When TiO2 (Pnma) is calculated with revTPSS, the mean atomic volume is 17.1 Å³/atom. As measured, TiO2 (P42/mnm) has a volume of 10.40 Å³/atom (diffraction).
When RuNi3Al4 (P4/mmm) is calculated with mBEEF, the mean atomic volume is 12.0 Å³/atom.
We ran LDA on MoNbS4 (Pmmn) and found that its mean atomic volume is 17.5 Å³/atom.
When cubic BaTiO3 (Pm-3m) (-1.6% biaxial strain in the (001) plane) is calculated with PET-MAD-S 1.6 (machine-learned potential), the mean atomic volume is 12.5 Å³/atom. Experiment gives unstrained BaTiO3 (Pm-3m) a volume of 12.86 Å³/atom (diffraction).
We ran r2SCAN on PdSi (P6_3/mmc) (at 3 GPa) and found that its mean atomic volume is 15.4 Å³/atom. In experiments on PdSi (Pnma) at ambient pressure, the volume is 14.65 Å³/atom (diffraction).
When CsRbV2N4 (F-43m) ((001) plane strained biaxially by -1.2%) is calculated with HSE06, the mean atomic volume is 17.3 Å³/atom.
We ran PBEsol on Sr4Al5Sn (Amm2) and found that its mean atomic volume is 29.5 Å³/atom.
We ran PET-OMAD-S (machine-learned potential) on Ir7Pt (Fmm2) (-3% [001] uniaxial strain) and found that its mean atomic volume is 14.0 Å³/atom.